According to CHGNet 0.3.0 (machine-learned potential), HfO2 (space group #29) ((001) biaxial strain, ε = +3%) (remark: doubtful) has a mean atomic volume of 12.2 Å3/atom. Measurements on unstrained HfO2 (P21/c) find a volume of 11.53 Å³/atom (diffraction). According to PBE, MgCuO2 (space group #40) has a mean atomic volume of 12.6 Å3/atom. At the AM05+U level, Ba2SnTiO6 (space group #123) shows a mean atomic volume of 13.6 Å3/atom. At the HSEsol level, layered LiCoO2 shows a calculated VBM–CBM gap of 4.06 eV.